[HSE06 hybrid DFT] LiScP8 in P-1: calculated band gap = 0.47 eV
[HSE06 hybrid DFT] Cs2MgGe4 in Pccn: calculated band gap = 1.53 eV
[DFT-LDA] CdGa6GeAs8 in F-43m: calculated band gap = 0.00 eV
[r2SCAN meta-GGA] Sr8CaAu6O12 in C2/m: calculated band gap = 1.42 eV
[PBE0] NiTeO4 in P21/c: calculated band gap = 3.56 eV
[r2SCAN meta-GGA] Pd2HfO6 in Pmn21: calculated band gap = 0.34 eV
[QSGW] RbK2P in Fm-3m: calculated band gap = 2.68 eV
[r2SCAN meta-GGA] C15 Laves phase CeIr2: calculated band gap = 0.00 eV [expt.: band gap = 0 eV (a metal, no gap)]